DFT results

Calculations on monoclinic Ag6Cu in C2/m ([100], [010] shear strain component = +5.4%) with EAM (force field) yield a strain-induced change in total energy of 7.047 meV/atom and a shearing stress of 2.606 GPa.
With evGW0@PBEsol, we obtain for monoclinic MgAgInTe3 in Cm (at the lattice parameters of MgAgGaTe3) a calculated electronic band gap of 1.40 eV.
With PET-OMat-S (machine-learned potential), we obtain for trigonal SrMgAg2In2 in P-3m1 a heat of formation of -0.30 eV/atom.
Calculations on La4WAs2Te in P2/m with HSE12 yield a cell volume per atom of 30.7 A^3/atom.
Calculations on orthorhombic NdBr3 in Cmcm with TASK yield a largest atomic spin magnetic moment of 2.946 μ_B.
Calculations on V6CuCo in Pm-3 with DFT (r2SCAN) yield a ρ of 7.076 g/cm3, an average nearest-neighbor distance of 2.369 angstrom, an a-axis length of 4.649 angstrom and an average distance from the Cu site to its 12 nearest neighbors of 2.606 angstrom.
In the lab, unstrained C6HF5O (Cc) shows a volume of 12.02 Å³/atom (292 K, diffraction). With rVV10, we obtain for monoclinic C6HF5O in Cc (-2% uniaxial strain parallel to [100]) a cell volume per atom of 11.0 A^3/atom.
Calculations on RhCo6Pd in P-6m2 with DFT-PBEsol yield a DOS near E_F (about ±0.2 eV) of 0.693 states/eV per atom, a spin polarization around the Fermi energy of -50.43 % and a largest atomic spin magnetic moment of 1.809 μ_B.